DFT results

MnP-type NiSi (Pnma, #62), +1.5% [010] uniaxial strain by rev-vdW-DF2 -> volume 12.1 Å³ per atom [expt.: unstrained NiSi (Pnma): volume = 12.10 Å³/atom (diffraction)]
LiAg3Ge2O6 (P21) by PBEsol+D3(BJ) (remark: doubtful: it includes the strain energy of another functional's geometry) -> energy of mixing from Ag2GeO3 and Li2GeO3 in the P212121 structure 0.117 meV/atom